r2SCAN+rVV10 gives RuLaBa2O6 [R-3] (remark: not the ground state) a maximum site-projected spin moment of 2.088 μ_B. When RuLaBa2O6 (P-1) is measured, the ordered moment is 1.96 μB (powder, for Ru, neutron diffraction).
DFT (r2SCAN) gives Mg3VO4 [P2/c] (-1.2% biaxial strain in the (100) plane) a maximum site-projected spin moment of 2.265 μ_B, an energy difference ΔE with respect to the unstrained lattice of 3.256 meV atom⁻¹ and a ⟨σ_∥⟩ (tension positive) of -4.683 GPa.
DFT-PBEsol predicts that manganese(II) oxide [P63mc] (keeping the CdO lattice) has a maximum site-projected spin moment of 4.314 μ_B. In the lab, unstrained MnO (Fm-3m) shows an ordered moment of 5 μB (for Mn, neutron diffraction).
OFR2 gives CoLi3O4 [Cmmm] (keeping the Li3IrO4 lattice) a maximum site-projected spin moment of 1.205 μ_B.
hybrid DFT (HSE06) predicts that TiV2MoO6 [R3] (+1.2% biaxial strain in the (11-20) plane) (remark: doubtful) has a maximum site-projected spin moment of 2.252 μ_B.
hybrid DFT (HSE06) predicts that monoclinic wolframite-type copper tungstate (biaxial ε_∥ = +1%, (010) plane) (remark: not the ground state) has a maximum site-projected spin moment of 0.789 μ_B and an energy difference ΔE with respect to the unstrained lattice of 1.375 meV atom⁻¹. In experiments on unstrained CuWO4 (triclinic cuproscheelite, P-1), the ordered moment is 0.67 μB (for Cu).
r2SCAN+rVV10 predicts that CrRb2F5 [P4/mmm] (biaxially strained by +4.5% in the (001) plane, cell otherwise fixed) has a maximum site-projected spin moment of 2.533 μ_B.
hybrid DFT (HSE06) gives TiGe [Imm2] (on the lattice of SnGe) a maximum site-projected spin moment of 1.411 μ_B.